Crystal; Symmetry; System; Theory; Remark; Result; experiment
MnTe (manganese(II) telluride); I4̄m2; -; GGA-PBEsol; -; theoretical electronic band gap 1.10 eV; MnTe (P63/mmc): band gap 1.27 eV
ordered In₀.₂₅Ga₀.₇₅Te; P3m1; -; PBE+D3(BJ); -; V/N 31.1 Å3/atom; -
LiBiO₃ (lithium bismuthate); R3̄c; -; revTPSS; -; theoretical lowest direct band-gap energy E_dir 0.900 eV; LiBiO3 (Pccn): optical gap 1.8 eV (diffuse reflectance)
BAs (boron arsenide); P6₃/mmc; biaxially strained by +3% in the (0001) plane; rev-vdW-DF2; -; "length of lattice vector a 3.491 Å; lattice parameter c 7.319 Å; density 3.687 g/cm^3; mean NN distance 2.015 Å; shortest B nearest-neighbour distance 2.015 Å; longest B bond length in the first coordination shell 2.015 Å"; unstrained BAs (F-43m): density 5.22 g/cm³
WMoS₂Se₂; Pm; biaxially strained by +3% in the (001) plane; DFT-LDA; doubtful; average electron effective mass 0.51 mₑ; -
Fe₂PCl; -; 2D sheet; vdW-DF-cx; -; theoretical electronic band gap 0.00 eV; -
ferrous orthosilicate spinel; -; biaxially strained by -1.5% in the (001) plane; GGA-PBE; -; net magnetization 1.14 μB/atom; -
RuNiSi₂; P2₁; -; GGA-PBE; -; "density 7.257 g/cm^3; mean NN distance 2.389 Å; length of lattice vector a 4.610 Å; b 4.650 Å; lattice parameter c 4.610 Å; lattice angle β of the conventional cell 90.05 °"; -
Sr₃Ti₂ZrO₉; P4/mmm; -; GGA-PBE; -; ΔH_f -3.16 eV per atom; -
ordered InP₀.₅As₀.₅; P3m1; biaxially strained by +1% in the (0001) plane; PET-OMat-S+D3(BJ) (machine-learned potential); -; lowest zone-center optical phonon frequency (negative if imaginary) 29.35 cm-1; -
rutile titania; P4₂/mnm; -; DFT-LDA; -; "ε_∞ (isotropic average) 8.050; mean long-wavelength refractive index 2.837"; electronic permittivity 7 (rutile, single crystal, direction not clearly stated), refractive index 2.76 (rutile, average)
ordered Sn₀.₅Si₀.₅O₂; C2; biaxially strained by +1% in the (010) plane; DFT-LDA; -; average electron effective mass 0.60 mₑ; -